Computed values

formula & space group & case & measured & theory & remark & result \\
\hline
ordered Pb2Ge1.5Si1.5 & Imm2 & same cell size and shape as Sn4Ge3Si3 & - & r2SCAN+rVV10 & - & mean density of states in a window of roughly ±0.2 eV centred on E_F 0.129 states/eV per atom \\
ordered Al0.5In0.5Sc & Cmcm & same cell size and shape as MgSc2In & - & DFT-r2SCAN & - & mean density of states in a window of roughly ±0.2 eV centred on E_F 0.572 states/eV per atom \\
SnSi4C3Ge2 & Cm & - & - & DFT-HSE06 & - & mean density of states in a window of roughly ±0.2 eV centred on E_F 0.034 states/eV per atom \\
Rh2CuAl4 & P4/mmm & - & - & DFT-r2SCAN & doubtful & mean density of states in a window of roughly ±0.2 eV centred on E_F 0.373 states/eV per atom \\
rocksalt zirconium mononitride & Fm-3m & -3% (111) biaxial strain & ZrN (Fm-3m): plasma energy = 8.08 eV (film, Drude-Lorentz fit to a published dielectric function) & DFT (LDA) & - & mean density of states in a window of roughly ±0.2 eV centred on E_F 0.303 states/eV per atom; mean magnitude of the group velocity on the Fermi surface 10.27 10⁵ m/s; direction-averaged ω_p 8.868 eV; intraband plasma energy for polarisation parallel to the basal plane 8.943 eV; ω_p ∥ c 8.717 eV; direction-averaged ρλ 6.801 10⁻¹⁶ Ω m² \\
SrNiSn2Ge & I4mm & - & - & HISS & - & mean density of states in a window of roughly ±0.2 eV centred on E_F 0.238 states/eV per atom \\
Hf2PdN & R-3m & - & - & HSE12+SOC & - & mean density of states in a window of roughly ±0.2 eV centred on E_F 0.394 states/eV per atom; mean magnitude of the group velocity on the Fermi surface 5.526 10⁵ m/s \\
NbRh2Cu & P4/mmm & same cell size and shape as ZrRh2Cu & - & DFT-r2SCAN & - & mean density of states in a window of roughly ±0.2 eV centred on E_F 0.265 states/eV per atom; mean magnitude of the group velocity on the Fermi surface 4.819 10⁵ m/s; direction-averaged ω_p 3.682 eV; intraband plasma energy for polarisation parallel to the basal plane 3.787 eV; ω_p ∥ c 3.462 eV; direction-averaged ρλ 22.52 10⁻¹⁶ Ω m² \\
SrPtGe2Si & I4mm & - & - & DFT-HSE06 & - & mean density of states in a window of roughly ±0.2 eV centred on E_F 0.293 states/eV per atom \\
Pt5CdP & P4/mmm & - & - & DFT-HSE06 & - & mean density of states in a window of roughly ±0.2 eV centred on E_F 0.295 states/eV per atom \\
Ga2AlN2Sb & Cm & - & - & DFT-HSE06 & - & mean density of states in a window of roughly ±0.2 eV centred on E_F 0.163 states/eV per atom \\
AgCuZnAl & P4mm & - & - & DFT (LDA) & - & mean density of states in a window of roughly ±0.2 eV centred on E_F 0.190 states/eV per atom; mean magnitude of the group velocity on the Fermi surface 11.20 10⁵ m/s \\
LaRhGa3 & I4mm & on the lattice of LaRhSi3 & - & DFT-r2SCAN & - & mean density of states in a window of roughly ±0.2 eV centred on E_F 0.520 states/eV per atom \\
Sn5C3 & R3m & - & - & rev-vdW-DF2 & - & mean density of states in a window of roughly ±0.2 eV centred on E_F 0.208 states/eV per atom \\
Hf3C2 & P-3m1 & same cell size and shape as Sc3C2 & - & r2SCAN+SOC & - & mean density of states in a window of roughly ±0.2 eV centred on E_F 0.672 states/eV per atom \\
Hf2GaN & P63/mmc & uniaxially strained by +1% along [1-100] & - & HISS & - & mean density of states in a window of roughly ±0.2 eV centred on E_F 0.254 states/eV per atom; elastic strain energy 1.337 meV atom⁻¹; uniaxial normal stress (compression negative) 2.767 GPa \\
YNi2SiP & I4mm & - & - & r2SCAN+rVV10 & - & mean density of states in a window of roughly ±0.2 eV centred on E_F 0.406 states/eV per atom \\
WAlO4 & Cmmm & -1% biaxial strain in the (001) plane & - & DFT-r2SCAN & - & mean density of states in a window of roughly ±0.2 eV centred on E_F 0.154 states/eV per atom; elastic strain energy 3.314 meV atom⁻¹; ⟨σ_∥⟩ (tension positive) -5.466 GPa \\
RuPt & P4/nmm & - & - & DFT-HSE06 & - & mean density of states in a window of roughly ±0.2 eV centred on E_F 0.583 states/eV per atom; mean magnitude of the group velocity on the Fermi surface 7.700 10⁵ m/s \\
ScCuSi & P63/mmc & under biaxial strain of +1.6% in the (0001) plane, other dimensions fixed & - & DFT-PBEsol & - & mean density of states in a window of roughly ±0.2 eV centred on E_F 0.477 states/eV per atom; elastic strain energy 8.029 meV atom⁻¹; ⟨σ_∥⟩ (tension positive) 5.064 GPa \\
SrYAl4 & F-43m & +0.5% (110) biaxial strain & - & DFT-PBEsol & - & mean density of states in a window of roughly ±0.2 eV centred on E_F 0.575 states/eV per atom; elastic strain energy 0.490 meV atom⁻¹; ⟨σ_∥⟩ (tension positive) 0.714 GPa \\
La2YO3 & P-3m1 & - & - & HSEsol+SOC & - & mean density of states in a window of roughly ±0.2 eV centred on E_F 0.410 states/eV per atom \\
Nb5In & P4/mmm & - & - & DFT-r2SCAN & - & mean density of states in a window of roughly ±0.2 eV centred on E_F 0.766 states/eV per atom \\
PtCo3Al4 & P4/mmm & - & - & mBEEF & - & mean density of states in a window of roughly ±0.2 eV centred on E_F 0.267 states/eV per atom \\